{"formula": "monoclinic yttrium niobate", "sg": "P21", "xc": "MACE-MPA-0 (machine-learned potential)", "incompressibility [GPa]": 129}
{"formula": "monoclinic HfZr5N6(010) slab", "sg": "C2/m", "case": "4.8 Å thick", "xc": "DFT-PBEsol", "electron work function [eV]": 3.2}
{"formula": "monoclinic ordered Hf0.25Zr0.5Ti0.25O2", "sg": "Pm", "case": "Cu-for-Ti substitution (CuTi), 1 of 4 replaced", "xc": "vdW-DF-C09", "remark": "doubtful", "total magnetization of the cell [Bohr magnetons]": 0.001, "maximum local spin moment [Bohr magnetons]": 0.000}
{"formula": "orthorhombic ZrNiSi2", "sg": "Pmn21", "xc": "DFT-PBEsol", "atomic volume [Å^3/atom]": 14}
{"formula": "monoclinic Sn2Ge4Te3Se3", "sg": "Cm", "xc": "DFT-PBEsol", "atomic volume [Å^3/atom]": 26}
{"formula": "tetragonal SrCaScVO6", "sg": "I-4", "xc": "PET-MAD-S 1.6+D3(BJ) (machine-learned potential)", "atomic volume [Å^3/atom]": 12}
{"formula": "trigonal ordered GaTe0.25Se0.5S0.25", "sg": "P3m1", "case": "neutral Ga vacancy (VGa) (site 4 of 4), periodic cell with 32 atoms", "xc": "PBE+D3(BJ)", "average outward displacement of the defect's nearest neighbors [Å]": -0.219, "maximum host-atom displacement [Å]": 1.127}
{"formula": "fcc gold", "xc": "DFT-PBEsol", "density of states N(E) averaged over approximately EF ± 0.4 eV [states/eV per atom]": 0.295, "GH [GPa]": 27.99, "E_VRH [GPa]": 79.59, "C11 [GPa]": 185.0, "C12 [GPa]": 162.0, "C44 [GPa]": 49.93, "lab value": "shear modulus 27 GPa (approximate value), Young's modulus 79 GPa, C11 191 GPa (fcc), C12 162 GPa (cubic, single crystal, 298 K, adiabatic), C44 42 GPa (fcc)"}